First-principles data

With DFT-PBEsol, we obtain for rock-salt CsF [Fm-3m] a volume of 26.4 Å³ per atom. In experiments on it, the volume is 27.11 Å³/atom (diffraction).
With PBE+D3, we obtain for antifluorite potassium telluride ((001) biaxial strain, ε = -2%) a volume of 44.0 Å³ per atom. Experimentally, unstrained K2Te (Fm-3m) has a volume of 45.15 Å³/atom (diffraction).
Calculations on rock-salt barium telluride [Fm-3m] ((110) biaxial strain, ε = +1%) with PET-OMat-S+D3(BJ) (machine-learned potential) yield a volume of 43.3 Å³ per atom. When unstrained BaTe (Fm-3m) is measured, the volume is 42.62 Å³/atom (diffraction).
With DFT-PBEsol, we obtain for B19 WIr [Pmma] (-0.75% biaxial strain in the (001) plane) a volume of 14.6 Å³ per atom. When unstrained WIr (Pmma) is measured, the volume is 14.78 Å³/atom (diffraction).
Calculations on anti-La2O3-type Mg$_3$Sb$_2$ with LAK yield a volume of 26.9 Å³ per atom. Measurements on it find a volume of 26.18 Å³/atom (diffraction).
Calculations on fcc platinum ((001) biaxial strain, ε = +3%) with DFT-PBEsol yield a volume of 15.2 Å³ per atom. Measurements on unstrained Pt (Fm-3m) find a volume of 15.08 Å³/atom (diffraction).
Calculations on Sc$_3$AlN$_4$ [R-3m] with DFT-PBEsol yield a volume of 10.5 Å³ per atom.
With DFT-r2SCAN, we obtain for Heusler ScNi$_2$Sn a volume of 15.0 Å³ per atom. In experiments on it, the volume is 15.10 Å³/atom (diffraction).
Calculations on Ru$_3$Mo [Pm-3m] with AM05 yield a volume of 13.8 Å³ per atom.
Calculations on MgCd$_2$Se$_3$ [P3m1] with DFT-PBEsol yield a volume of 27.5 Å³ per atom.
Calculations on AlSb [F-43m] (+0.5% biaxial strain in the (001) plane) with DFT-PBEsol yield a volume of 29.3 Å³ per atom. Measurements on unstrained AlSb (F-43m) find a volume of 28.86 Å³/atom (diffraction).
With DFT-PBEsol, we obtain for dinickel silicide (Ni$_2$Si) [I4/mmm] a volume of 12.1 Å³ per atom. When Ni2Si (P63/mmc) is measured, the volume is 10.22 Å³/atom (diffraction).
Calculations on rock-salt hafnium mononitride with DFT-PBE yield a volume of 11.6 Å³ per atom. When it is measured, the volume is 11.53 Å³/atom (diffraction).
With DFT-PBEsol, we obtain for perovskite CaNiH$_3$ a volume of 8.4 Å³ per atom. Experimentally, it has a volume of 8.96 Å³/atom (diffraction).
With DFT-r2SCAN, we obtain for AgCuAl2 [P3m1] a volume of 15.1 Å³ per atom.
Calculations on InAlN2 [P3m1] with DFT-PBE yield a volume of 13.3 Å³ per atom.
With DFT-PBEsol, we obtain for sodium titanium disulfide (NaTiS$_2$) [R-3m] a volume of 17.5 Å³ per atom. As measured, it has a volume of 17.87 Å³/atom (diffraction).
With DFT-r2SCAN, we obtain for hexagonal titanium diboride a volume of 8.5 Å³ per atom. In the lab, TiB2 (P6/mmm) shows a volume of 8.55 Å³/atom (diffraction).
With DFT-PBEsol, we obtain for hcp Sc [P63/mmc] a volume of 23.6 Å³ per atom. In the lab, it shows a volume of 24.97 Å³/atom (diffraction).
With DFT-r2SCAN, we obtain for α-GeTe [R3m] a volume of 27.9 Å³ per atom. When GeTe (Fm-3m) is measured, the volume is 26.81 Å³/atom (diffraction).
Calculations on hexagonal close-packed strontium with DFT-PBEsol yield a volume of 52.4 Å³ per atom. In experiments on Sr (Fm-3m), the volume is 56.32 Å³/atom (diffraction).
With PW91, we obtain for δ-Al$_3$Ni$_2$ (uniaxial strain ∥ [0001]: +1%) a volume of 14.0 Å³ per atom.
Calculations on CdMg$_2$S$_3$ [I-4m2] with PET-OMAD-S (machine-learned potential) yield a volume of 23.2 Å³ per atom.
Calculations on rock-salt HfC [Fm-3m] with DFT-PBEsol yield a volume of 12.2 Å³ per atom.